crystal & symmetry & system & functional & remark & result & experimental value \\
\hline
MoTa$_{2}$N$_{3}$ & R32, rhombohedral & - & vdW-DF3-opt1 & - & average volume per atom 10.5 Å3/atom & - \\
ordered Pt$_{2}$Ge$_{0.5}$Si$_{0.5}$ & P4mm, tetragonal & - & hybrid DFT (HSE06) & - & E$_{form}$ -0.61 eV/atom & - \\
CuTi$_{3}$ & Pm-3n, cubic & - & hybrid DFT (HSE06) & doubtful: it includes the strain energy of another functional's geometry & E$_{form}$ 0.01 eV/atom & - \\
MgCa$_{3}$N & Pm-3m, cubic & - & optB88-vdW & - & E$_{form}$ -0.58 eV/atom & - \\
PVO4 & I41/amd & - & DFT (r2SCAN) & - & net magnetic moment μ 0.33 Bohr magnetons per atom & - \\
GaTi$_{3}$N & P4/mbm, tetragonal & - & DFT (r2SCAN) & - & density of states within about 0.4 eV of the Fermi energy 0.730 states/eV per atom; Voigt–Reuss–Hill shear modulus 65.14 GPa; Hill-averaged Young's modulus 173.9 GPa; elastic constant C$_{11}$ 306.6 GPa; elastic constant C$_{12}$ 97.78 GPa; elastic constant C$_{13}$ 135.7 GPa & - \\
Y2CoGe & Amm2 & - & hybrid DFT (HSE06) & - & lowest zone-center optical phonon frequency (negative if imaginary) 111.2 cm^-1 & - \\
CaCl2-type platinic oxide & - & uniaxial [001] strain of -4.5%, laterally clamped & DD-r²SCANH & - & calculated minimum direct band gap 1.887 eV & - \\
AuCsTeSe$_{2}$ & C2/c, monoclinic & - & OFR2 & - & effective mass of electrons 0.33 m0 & - \\
two-layer pseudowollastonite (monocalcium silicate) & - & uniaxial strain ε = -1.2% along [001] & rigid-ion Morse (force field) & - & average volume per atom 13.4 Å3/atom & unstrained CaSiO3 (C2/c): volume = 13.27 Å³/atom (diffraction) \\
TlCo$_{3}$Mn$_{2}$ & Cmmm, orthorhombic & - & DFT (PBEsol) & - & E$_{form}$ 0.27 eV/atom & - \\
ScSbSe$_{3}$ & P2$_{1}$/m, monoclinic & - & DFT (PBEsol) & - & lowest zone-center optical phonon frequency (negative if imaginary) 45.63 cm^-1 & - \\
Hf6O & P-31m & - & DFT (PBEsol) & - & density ρ 13.61 g cm⁻³; average distance from each atom to its closest neighbor 2.246 Å; unit cell dimension a 5.499 Å; lattice parameter c 5.064 Å; first-shell ⟨d⟩ at the Hf site 2.246 Å & - \\
tungstenite (tungsten(IV) sulfide) & P6$_{3}$/mmc, hexagonal & at 4.5 GPa & DD-RSH-CAM & - & calculated VBM–CBM gap 1.23 eV & WS2 (2H, P63/mmc) at ambient pressure: band gap = 1.3 eV (indirect) \\
Sn$_{2}$CdBeAs$_{4}$ & I-42m, tetragonal & - & MGGAC & - & m$_{h}$* (harmonic average over directions) 0.208 m0 & - \\
magnesium titanium trioxide (MgTiO$_{3}$) & R32, rhombohedral & - & mBJ & doubtful & m$_{h}$* (harmonic average over directions) 2.290 m0 & - \\
TlHf$_{2}$N & P6$_{3}$/mmc, hexagonal & - & r²SCAN+SOC & - & density of states within about 0.2 eV of the Fermi energy 0.370 states/eV per atom & - \\
MgBa$_{2}$S$_{2}$I$_{2}$ & I4/mmm, tetragonal & - & DFT (PBEsol) & - & elastic constant C$_{13}$ 17.94 GPa; elastic constant C$_{33}$ 54.46 GPa; elastic constant C$_{44}$ 13.82 GPa; ν$_{H}$ 0.266; speed of sound (longitudinal, polycrystalline) 3.621 km/s; v$_{t}$ (polycrystal) 2.046 km/s & - \\
TiRuPdGa & I-4m2 & - & PET-OMat-S (machine-learned potential) & - & B$_{0}$ 182 GPa & - \\
Ga5PAs4 & I-4 & - & optB88-vdW & - & calculated VBM–CBM gap 0.52 eV & Ga5PAs4 (alloy, F-43m): band gap = 1.62 eV (300 K) \\
calcium carbodiimide (CaCN$_{2}$) & R-3m, rhombohedral & - & revTPSS & - & calculated VBM–CBM gap 3.82 eV & - \\
CdNi$_{2}$Pt$_{3}$ & P4/mmm, tetragonal & - & DFT (PBEsol) & - & v$_{t}$ (polycrystal) 2.132 km/s; θ$_{D}$ from elastic constants 295.8 K & - \\
ZnBe$_{3}$S$_{3}$Se & P3m1, trigonal & - & BLYP+U & - & lowest zone-center optical phonon frequency (negative if imaginary) 78.79 cm^-1 & - \\
Ba$_{3}$OTe$_{2}$ & P-3m1, trigonal & - & DFT (PBEsol) & - & calculated minimum direct band gap 1.515 eV & - \\
hafnium(IV) oxide (HfO$_{2}$) & Pbcn, orthorhombic & - & PET-OMAD-S (machine-learned potential) & - & average volume per atom 12.0 Å3/atom & HfO2 (P21/c): volume = 11.53 Å³/atom (diffraction) \\
InAg$_{5}$F$_{8}$ & C2/m, monoclinic & - & AM05 & - & calculated minimum direct band gap 0.291 eV & - \\
ordered Zr$_{2}$As$_{0.5}$P$_{0.5}$ & Imma, orthorhombic & - & DFT (r2SCAN) & - & density of states within about 0.4 eV of the Fermi energy 0.551 states/eV per atom; max. Γ phonon freq. (computed cell) 312.5 cm^-1; mixing enthalpy with respect to P4/nmm Zr$_{2}$As and P4/nmm Zr$_{2}$P 6.577 meV/atom & - \\
TiMnGa & I4mm & - & DFT (r2SCAN) & - & average volume per atom 13.5 Å3/atom & - \\
SnGaCa$_{2}$Ba$_{2}$ & P-1, triclinic & - & DFT (PBEsol) & - & B$_{0}$ 22 GPa & - \\
paraelectric barium aluminum oxide & - & uniaxial strain ε = +0.75% along [1-100] & r²SCAN+rVV10 & - & average volume per atom 14.8 Å3/atom & unstrained BaAl2O4 (P6322): volume = 14.82 Å³/atom (diffraction) \\
Sr$_{2}$SCl$_{2}$ & P-3m1, trigonal & - & optB88-vdW & doubtful: it relaxed to a cell whose proportions differ from the given one's by over 8% & effective mass of electrons 0.34 m0 & - \\
ordered In$_{0.4}$Al$_{0.6}$N & R3m, rhombohedral & - & evGW0@r²SCAN & - & calculated minimum direct band gap 2.075 eV & - \\